| Compound | Space group | Case | experiment | Theory | Remark | Result |
|---|---|---|---|---|---|---|
| rhombohedral CrCl3 | R-3 | double counting: following, kelvin: 600 | CrCl3 (R-3): optical gap = 1.76 eV (single crystal, low-temperature absorbance) | PBEsol+DMFT at 600 K, paramagnetic | - | paramagnetic DFT+DMFT gap 2.1 eV; largest persistent on-site moment along one axis in the paramagnetic DMFT solution 3.0 μ_B; largest DMFT instantaneous on-site magnetic moment (z component) 3.21 μ_B |
| CaY2Te2Se2 | P2/m | - | - | HSEsol | - | volume 30.8 A^3/atom |
| chalcopyrite MgSnAs2 | - | - | - | r2SCAN+rVV10 | - | magnetic moment per atom 0.00 Bohr magnetons per atom |
| MgNiMn2O6 | R3 | - | - | DFT-PBE | - | theoretical VBM–CBM gap 1.09 eV |
| TlPbBiF6 | P3 | - | - | G0W0 with spin-orbit coupling | - | theoretical VBM–CBM gap 5.91 eV |
| ordered Li4Sn0.5Si0.5 | R-3m | pair: Si Sn | - | a learned potential, in random cells that it relaxed and DFT didn't | - | ordering energy from a machine-learning potential, with cells relaxed by the potential rather than by DFT -5 meV/atom |
| MnPtF6 | R-3 | - | density = 5.64 g/cm³ (LiSbF6 type, powder) | r2SCAN+U | - | density 5.71 g/cm^3; energy above the convex hull of competing phases -58 meV/atom |
| Ba2CoSbO6 | P4/mbm | - | - | r2SCAN+U | - | maximum atomic magnetic moment μ_max 2.81 μ_B; magnetization 0.00 T; energy by which FM order is favored over the best competing order -122 meV per magnetic atom |
| La2LuYO6 | P21/c | - | - | DFT-PBE | - | formation energy per atom -3.46 eV/atom |
| Ta2Os2Ga | R-3m | - | - | DFT-r2SCAN | - | density 17.40 g/cm^3; energy above the convex hull of competing phases 60 meV/atom; cohesive energy of the solid 7.32 eV/atom; total density of states (TDOS) at EF 0.32 per eV per atom |
| Na2W4O13 | P-1 | - | - | r2SCAN+rVV10 | - | shear modulus μ 31.8 GPa; elastic modulus 82.6 GPa |
| NaInF4 | I41/amd | - | - | DFT-r2SCAN | - | density 4.95 g/cm^3; energy above the convex hull of competing phases 6 meV/atom; cohesive energy of the solid 4.05 eV/atom |
| Mn2O3 | C2/c | - | Mn2O3 (ζ, perovskite, P-1): band gap = 0.45 eV (direct) | r2SCAN+rVV10 | - | theoretical VBM–CBM gap 0.61 eV |
| dolomite-type TmCr(BO3)2 | - | - | - | DFT-PBE | - | volume 10.2 A^3/atom |
| W3Al4Ge2 | C2 | - | - | DFT-r2SCAN | - | magnetic moment per atom 0.00 Bohr magnetons per atom |
| GeAs2O4F2 | C2/c | - | - | DFT-PBE | - | volume 19.7 A^3/atom |
| CeCdF6 | P21/m | - | - | r2SCAN+U | - | volume 12.7 A^3/atom |
| Co6PdPt | Fm-3m | double counting: fixed, kelvin: 600 | - | PBEsol+DMFT at 600 K with a fixed double counting, paramagnetic | - | paramagnetic DMFT band gap 0.0 eV; m*/m_band (DMFT) 2.7; Sommerfeld coefficient γ per formula unit from DMFT 151.1 mJ/(mol K²); largest persistent on-site moment along one axis in the paramagnetic DMFT solution 1.1 μ_B; largest DMFT instantaneous on-site magnetic moment (z component) 1.73 μ_B |
| Ra2LaBiO6 | R-3 | - | - | DFT-PBEsol | - | volume 17.3 A^3/atom |
| K3Si2F11 | I4/mmm | - | - | DFT-PBE | - | volume 15.7 A^3/atom |
| BaAc2SeF6 | P-3m1 | - | - | r2SCANh | - | volume 18.8 A^3/atom |
| LiBa2IO6 | Fm-3m | - | - | DFT-HSE06 | - | theoretical VBM–CBM gap 4.21 eV |
| LiB6C | Amm2 | - | - | DFT-PBE | - | volume 7.5 A^3/atom |
| Hf2Fe17 | R-3m | - | - | DFT-r2SCAN | - | formation energy per atom -0.01 eV/atom |
| BeTa4N5 | R3m | - | - | DFT-r2SCAN | the magnetic order is undecided | maximum atomic magnetic moment μ_max 0.17 μ_B; magnetization 0.00 T; magnitude of the spin polarisation of the Fermi-level density of states 0.0 % |
| ReTcBr8 | Pc | - | - | r2SCAN+rVV10 | - | formation energy per atom -0.47 eV/atom |
| zircon-type YAsO4 | I41/amd | - | - | DFT-HSE06 | - | theoretical minimum direct band gap 6.11 eV |
| K3SeS2 | P-62m | - | - | r2SCAN+rVV10 | - | volume 31.2 A^3/atom |
| K3B6O10Br | R3m | - | - | DFT-r2SCAN | - | magnetic moment per atom 0.00 Bohr magnetons per atom |
| rock-salt TiC | Fm-3m | - | volume = 10.13 Å³/atom (diffraction) | r2SCAN+rVV10 | - | volume 10.1 A^3/atom |
| MoPO4 | Amm2 | - | - | DFT-PBE | - | density 4.69 g/cm^3; energy above the convex hull of competing phases 119 meV/atom; cohesive energy of the solid 5.57 eV/atom |
| Mg(OH)F | P21/m | - | Mg(OH)F (phase not stated): density = 2.743 g/cm³ (X-ray density, X-ray cell volume) | vdW-DF3-opt2 | - | density 2.51 g/cm^3; energy above the convex hull of competing phases 11 meV/atom |